{"compound": "ZrMoN", "space_group": "P4/nmm", "system": "at p = 8 GPa", "method": "DFT (r2SCAN)", "relative volume change [%]": -2.906}
{"compound": "CaSr4Se3S2", "space_group": "Cm", "method": "sX-LDA", "calculated energy band gap [eV]": 2.76}
{"compound": "tetrapalladium sulfide", "space_group": "P-42_1c", "method": "mBEEF", "atomic volume [Å3/atom]": 14.7}
{"compound": "V6CuAg3", "space_group": "Amm2", "method": "DFT (LDA)", "remark": "doubtful: it includes the strain energy of another functional's geometry", "ΔH_mix relative to V3Ag2 (I4/mmm) and V3Cu2 (I4/mmm) [meV atom⁻¹]": 28.83}
{"compound": "Sc2AlGaN4", "space_group": "R3m", "method": "hybrid DFT (HSE06)", "calculated energy band gap [eV]": 1.80}
{"compound": "SrCaCu2Ga2", "space_group": "P-3m1", "method": "DFT (PBEsol)", "density of states within about 0.2 eV of the Fermi energy [states/eV per atom]": 0.718}
{"compound": "Te3SeO8", "space_group": "Ama2", "method": "HSE06+D3(BJ)", "remark": "doubtful", "hole effective mass (harmonic mean over directions) [m₀]": 1.231}
{"compound": "Fe2GaGe", "space_group": "Fm-3m", "method": "PET-OMat-S (machine-learned potential)", "atomic volume [Å3/atom]": 12.0}
{"compound": "CaSb2SnO6", "space_group": "R3", "method": "MACE-MPA-0 (machine-learned potential)", "remark": "without LO-TO splitting", "ω_max(Γ) [cm^-1]": 641}
{"compound": "delafossite AgInO2", "space_group": "R-3m", "system": "+0.8% biaxial strain in the (11-20) plane", "method": "hybrid DFT (HSE06)", "calculated min. direct gap [eV]": 2.501, "experiment": "unstrained AgInO2 (3-layer polytype, R-3m): smallest direct gap 3.0 eV (powder, diffuse reflectance)"}
{"compound": "SnSiO4", "space_group": "P2/c", "method": "DFT (r2SCAN)", "elastic Debye temperature θD [K]": 737.5}
{"compound": "cadmium monosulfide", "space_group": "R3m", "method": "DFT (PBEsol)", "remark": "doubtful", "mean high-frequency relative permittivity": 6.310, "direction-averaged n(0)": 2.512, "experiment": "CdS (P63mc): electronic permittivity 5.27 (298 K); CdS (wurtzite, P63mc): refractive index 2.529"}
{"compound": "MgPdZn", "space_group": "Amm2", "method": "DFT (PBEsol)", "B0 [GPa]": 103}
{"compound": "RhPdZn2", "space_group": "P4/mmm", "method": "DFT (PBEsol)", "ρλ figure of merit for basal-plane transport [10⁻¹⁶ Ω m²]": 13.65, "c-axis resistivity–mean free path product [10⁻¹⁶ Ω m²]": 16.29, "Poisson's ratio (Hill)": 0.315, "longitudinal sound velocity vl (polycrystalline) [km s⁻¹]": 5.242, "transverse wave speed cT in a polycrystalline solid [km s⁻¹]": 2.723, "elastic Debye temperature θD [K]": 382.4}
{"compound": "NbZn", "space_group": "P2_1/m", "system": "same cell size and shape as MoZn", "method": "AM05", "remark": "doubtful", "average vF [10⁵ m/s]": 3.755}
{"compound": "TiTa3Si2", "space_group": "Fmm2", "system": "+1.5% biaxial strain in the (001) plane, other dimensions held", "method": "optB88-vdW", "density of states within about 0.2 eV of the Fermi energy [states/eV per atom]": 0.641}
{"compound": "Eu2FeH6", "space_group": "Fm-3m", "system": "(001) in-plane biaxial strain of -1%", "method": "N12", "calculated energy band gap [eV]": 0.00}
{"compound": "1T-hafnium(IV) selenide", "system": "(0001) in-plane biaxial strain of +0.75%", "method": "r2SCAN+D3(BJ)", "atomic volume [Å3/atom]": 25.4}
{"compound": "Ti3In", "space_group": "I4/mmm", "system": "+1% [001] uniaxial strain", "method": "MACE-MPA-0 (machine-learned potential)", "remark": "without LO-TO splitting", "ω_max(Γ) [cm^-1]": 195}
{"compound": "W3VC2Si2", "space_group": "P3m1", "method": "DFT (r2SCAN)", "density of states within about 0.2 eV of the Fermi energy [states/eV per atom]": 0.495}
{"compound": "Zn2As3Br", "space_group": "C2/c", "method": "DFT (LDA)", "minimum optical phonon frequency ω_min at the Γ point (imaginary modes negative) [cm^-1]": 45.38}
{"compound": "BaMgAsH", "space_group": "P3m1", "method": "DFT (LDA)", "hole effective mass (harmonic mean over directions) [m₀]": 0.514}
{"compound": "InMoO4F", "space_group": "C2/m", "method": "DFT (r2SCAN)", "remark": "without LO-TO splitting", "ω_max(Γ) [cm^-1]": 994}
{"compound": "Sn3Te2Se", "space_group": "P-3m1", "method": "DFT (PBEsol)", "remark": "without LO-TO splitting", "ω_max(Γ) [cm^-1]": 142}
{"compound": "carborundum", "space_group": "P-6m2", "system": "-1% [11-20] uniaxial strain", "method": "hybrid DFT (HSE06)", "calculated energy band gap [eV]": 2.64, "experiment": "unstrained SiC (hexagonal, c = 1.5117 nm, P63mc): band gap 2.86 eV (300 K)"}
{"compound": "ZnGeN2", "space_group": "I-42d", "system": "+1% biaxial strain in the (001) plane", "method": "N12", "strain energy [meV atom⁻¹]": 1.527, "mean in-plane stress σ∥ (positive = tensile) [GPa]": 2.275}
{"compound": "SiGeN2O", "space_group": "P1", "system": "-0.75% biaxial strain in the (001) plane", "method": "hybrid DFT (HSE06)", "calculated energy band gap [eV]": 5.24}
{"compound": "chalcopyrite zinc silicon nitride", "system": "(001) in-plane biaxial strain of +0.5%", "method": "DD-r2SCANH", "calculated energy band gap [eV]": 5.19}
{"compound": "Rb2MgGeTe4", "space_group": "I-42m", "method": "PET-OMAD-S (machine-learned potential)", "remark": "without LO-TO splitting", "ω_max(Γ) [cm^-1]": 263}
{"compound": "Mg2ScWO6", "space_group": "R3", "method": "DFT (PBEsol)", "single-crystal elastic constant C33 [GPa]": 260.5, "single-crystal elastic constant C44 [GPa]": 83.38, "Poisson's ratio (Hill)": 0.293, "longitudinal sound velocity vl (polycrystalline) [km s⁻¹]": 6.984, "transverse wave speed cT in a polycrystalline solid [km s⁻¹]": 3.780, "elastic Debye temperature θD [K]": 567.2}
{"compound": "TiAu4Al", "space_group": "Cmmm", "method": "DFT (PBEsol)", "B0 [GPa]": 170}
{"compound": "MgCd5Te6", "space_group": "P3m1", "method": "hybrid DFT (HSE06)", "calculated energy band gap [eV]": 1.73}